First-principles data

Crystal & Space group & Case & Functional & Remark & Result & experiment \\
\hline
Heusler ScCu2Ga & Fm-3m & - & DFT-PBEsol & - & shear modulus 46 GPa; E-modulus 121 GPa & - \\
AgZnInTe₃ & Cm & - & HSE06+D3 & - & volume 31 Å³/atom & - \\
triclinic bismuth orthoniobate & - & - & DFT-r2SCAN & - & compression modulus 88 GPa & - \\
orthorhombic CaZrO3 & Pnma & - & r²SCAN0 & - & calculated bandgap 6.8 eV & - \\
PtSbS & P2₁3 & - & r²SCAN+rVV10 & - & shear modulus 42 GPa; E-modulus 112 GPa & - \\
Bi₂Mg₄O₉ & P3̄c1 & - & DFT-HSE06 & - & calculated bandgap 3.0 eV & - \\
Mn3SiC & Cmcm & (130) surface & DFT-r2SCAN & - & surface energy γ 1.5 J/m2 & - \\
zirconium molybdenum phosphate & Pbcn & - & DD-r²SCANH with spin-orbit coupling & - & calculated bandgap 6.6 eV & - \\
Zn₃Al₂S₆ & R3 & - & DFT-HSE06 & - & calculated minimum direct energy gap 3.85 eV & - \\
Fe3Ni6Ga & Cmmm & - & DFT-r2SCAN & - & ρ_calc 8.75 g/cm3; ΔE vs. competing phases 28 meV/atom; energy of cohesion 4.63 eV atom⁻¹; D(EF) 0.56 per eV per atom & - \\
KYP2O7 & P21/m & - & an estimate of Ce³⁺'s light (r²SCAN+U ΔSCF and a learned potential's force constants) & - & estimated Stokes shift for trivalent cerium 0.16 eV; predicted full width at half maximum of each of the two Ce³⁺ emission sub-bands at 300 K 171 meV & - \\
LaIn₂ & Imma & - & DFT-r2SCAN & - & shear modulus 33 GPa; E-modulus 82 GPa & - \\
Fe2Co3Ge & P-3m1 & - & DFT-r2SCAN & - & crystal elongation from the Wulff construction 1; flatness of the crystal's equilibrium form 1.04; weighted surface energy of the Wulff shape 2.29 J/m2; formation energy of a 5 nm nanoparticle -0.001 eV atom⁻¹; degree of sphericity of the equilibrium crystal habit 0.95 & - \\
TiP₄O₁₂ & Pbcn & - & DFT-r2SCAN & - & ρ_calc 2.56 g/cm3; ΔE vs. competing phases 18 meV/atom; energy of cohesion 5.51 eV atom⁻¹ & - \\
Y3InC & Pm-3m & - & DFT-r2SCAN & - & ρ_calc 5.49 g/cm3; energy of cohesion 5.17 eV atom⁻¹; D(EF) 0.067 per eV per atom & - \\
Ba2LaCu3O7 & Pmmm & - & DFT-r2SCAN & - & magnetization M 0.0 Bohr magnetons per atom & - \\
Hg3Cd8TaSe12 & P1 & - & r²SCAN+rVV10 & - & shear modulus 12 GPa; E-modulus 33 GPa & - \\
Y₇Au₃ & P6₃mc & - & DFT-r2SCAN & - & compression modulus 59 GPa & - \\
TaRu₇ & P6̄m2 & dilute Fe solute & DFT-r2SCAN & - & solution energy of Fe 0.23 eV; enthalpy of solution of Fe at saturation 0.41 eV; V(cell with one Fe solute) − V(pristine cell) -5.5 Å³ & - \\
Li₅Sr₃Cd₂ & P4/mbm & - & r²SCAN+rVV10 & - & shear modulus 9 GPa; E-modulus 23 GPa & - \\
Sc₃Hf₅N₈ & R3̄m & (011̄2) face & DFT-r2SCAN & - & ΔE_ads of undissociated H₂O at the r²SCAN level -0.72 eV & - \\
Hf₂Cu₂Ga₃ & I4/mmm & - & DFT-r2SCAN & - & ρ_calc 10.53 g/cm3; ΔE vs. competing phases 133 meV/atom; energy of cohesion 4.45 eV atom⁻¹; D(EF) 0.34 per eV per atom & - \\
SrMg₅Ge₂ & Immm & interstitial B (Bᵢ) & DFT-r2SCAN & - & interstitial boron binding energy -1.92 eV; volume change on inserting one B atom 15.2 Å³; net cell magnetic moment change ΔM for one added B atom 0.70 μB & - \\
C14 Ti₂Ni₃Si & - & (112̄0) face & DFT-r2SCAN & - & surface energy γ 2.5 J/m2 & - \\
BaSn₂O₅ & Pnma & (111) face & DFT-r2SCAN & - & surface energy γ 0.9 J/m2 & - \\
Ca7Cu16ZnS16 & C2 & - & r²SCANh & - & ρ_calc 4.54 g/cm3; ΔE vs. competing phases 29 meV/atom & - \\
NbW₄ & C2/m & (401̄) face & DFT-r2SCAN & on (40−1), with the saddle 0.36 eV below the gas & r2SCAN H₂O(g) dissociative chemisorption barrier 0.00 eV & - \\
K2BaSnTe4 & I-42m & - & r²SCAN+rVV10 & - & shear modulus 6 GPa; E-modulus 16 GPa & - \\
BaMg(SeO₃)₂ & P2₁/c & - & r²SCAN+rVV10 & - & compression modulus 36 GPa & - \\
LuInO3 & Ibca & - & DFT-r2SCAN & - & ρ_calc 8.28 g/cm3; ΔE vs. competing phases 29 meV/atom; energy of cohesion 5.88 eV atom⁻¹ & LuInO3 (P63cm): density 8.3 g/cm³ \\
CdZn₄O₅ & I4̄m2 & - & DFT-r2SCAN & - & formation enthalpy -1.5 eV atom⁻¹ & - \\
GdAg₂ & I4/mmm & - & DFT-r2SCAN & - & area fraction of {001} facets in the Wulff shape 4.3 % & - \\